Computed values

## monoclinic K2SrCd2S4 (C2/m, no. 12)
r²SCAN results
volume: 28 Å³ per atom

## monoclinic Al3GaTiO8 (Cm, no. 8)
GGA-PBEsol results
volume: 11 Å³ per atom

## KNaTe (P-62m)
r2SCAN+D4 results
volume: 34 Å³ per atom
measured: KNaTe (Pnma): volume = 33.78 Å³/atom (diffraction)

## Cs2HgSiSe4 (I-4)
r²SCAN results
volume: 34 Å³ per atom

## NaIrTe2 (P63/mmc), +0.75% biaxial strain in the (0001) plane
PBE0 results
volume: 26 Å³ per atom

## tetragonal ordered CdS0.6Se0.4 (I-4m2, no. 119), +1% uniaxial strain along [001]
HSE results
volume: 27 Å³ per atom

## monoclinic IrCoSi2 (P21, no. 4)
GGA-PBEsol results
volume: 12 Å³ per atom

## tetragonal Ti6Co4CuAg (I4/mmm, no. 139)
EAM (force field) results
remark: doubtful: it relaxed to a cell whose proportions differ from the given one's by over 8%
volume: 15 Å³ per atom

## tetragonal Ga2AlNP2 (I-4m2, no. 119), -2.4% biaxial strain in the (001) plane
rSCAN results
volume: 17 Å³ per atom

## orthorhombic Ru3CdAl4 (Pmmm, no. 47)
r2SCAN+SOC results
volume: 14 Å³ per atom

## hexagonal MgGa5 (P-62m, no. 189)
AM05 results
volume: 18 Å³ per atom

## rhombohedral ordered Si0.125Ge0.875 (R3, no. 146)
PET-OMat-S (machine-learned potential) results
volume: 21 Å³ per atom

## cubic AgPF6 (Fm-3m, no. 225)
optB88-vdW results
volume: 17 Å³ per atom

## Sc2Pd2AgAu (Amm2)
r²SCAN results
volume: 18 Å³ per atom

## orthorhombic CsRbCaFI3 (Imm2, no. 44)
LDA results
volume: 36 Å³ per atom

## orthorhombic ordered Ga0.6Al0.4N (Imm2, no. 44)
GGA-PBEsol results
volume: 11 Å³ per atom

## orthorhombic IrAsTe (Pmn21, no. 31), +1% biaxial strain in the (100) plane
rSCAN results
volume: 21 Å³ per atom

## orthorhombic BAl2N3 (Cmc21, no. 36)
LDA results
volume: 9 Å³ per atom

## tetragonal W4AlC (I422, no. 97)
MACE-MPA-0 (machine-learned potential) results
volume: 14 Å³ per atom

## BaPbO3 (C2/m)
r²SCAN results
volume: 18 Å³ per atom
measured: volume = 15.47 Å³/atom (diffraction)

## monoclinic AsSeI (P21/m, no. 11)
HSE06+D3(BJ) results
volume: 28 Å³ per atom
measured: AsSeI (P21/c): volume = 30.09 Å³/atom (diffraction)

## tetragonal Ba2AuInO4 (P4/mmm, no. 123)
r²SCAN results
volume: 19 Å³ per atom

## WO3 (P-421m)
vdW-DF-C09 results
volume: 14 Å³ per atom
measured: WO3 (P21/c): volume = 13.24 Å³/atom (diffraction)

## orthorhombic Mg2Cd3S2Te3 (Imm2, no. 44)
mBEEF results
volume: 30 Å³ per atom

## tetragonal HfS (I41md, no. 109), -2% biaxial strain in the (001) plane
HSE results
volume: 17 Å³ per atom

## trigonal KLiCdO2 (P3m1, no. 156)
GGA-PBEsol results
volume: 14 Å³ per atom

## trigonal Hf3S2Se3Te (P3m1, no. 156), -1.6% biaxial strain in the (0001) plane
r2SCAN+D3(BJ) results
volume: 24 Å³ per atom

## chalcopyrite ZnGeAs2
SevenNet-0 (machine-learned potential) results
volume: 24 Å³ per atom
measured: volume = 22.40 Å³/atom (diffraction)

## tetragonal ZnSc2ZrN4 (I-4, no. 82)
SevenNet-0+D3(BJ) (machine-learned potential) results
volume: 14 Å³ per atom

## hexagonal RbY2TlS4 (P-6m2, no. 187)
r²SCAN results
volume: 27 Å³ per atom

## AcLuS3 (Cmcm)
MACE-MPA-0 (machine-learned potential) results
volume: 25 Å³ per atom

## monoclinic MoInOCl4 (C2, no. 5)
rVV10 results
volume: 24 Å³ per atom